First-principles data

1. ordered In0.75Ga0.25P [R3m], -2.4% biaxial strain in the (0001) plane: GFN1-xTB (tight binding) average volume per atom 24.6 Å³/atom
2. Zr2TiPdSi4 [Pm], +2.4% biaxial strain in the (010) plane: r2SCAN meta-GGA largest Zr–ligand distance in the first coordination shell 3.059 Å, strain component in the direction normal to (010) -1.857 %
3. sulvanite-type Cu3TaSe4 [P-43m], +2.4% uniaxial strain along [111], other dimensions held: PBE0 theoretical bandgap energy 3.26 eV; vs lab value: unstrained Cu3TaSe4 (P-43m): band gap = 2.43 eV (powder, optical absorption)
4. In2GaAl2P5 [Cm]: DFT-LDA (remark: doubtful: it includes the strain energy of another functional's geometry) E_form -0.39 eV/atom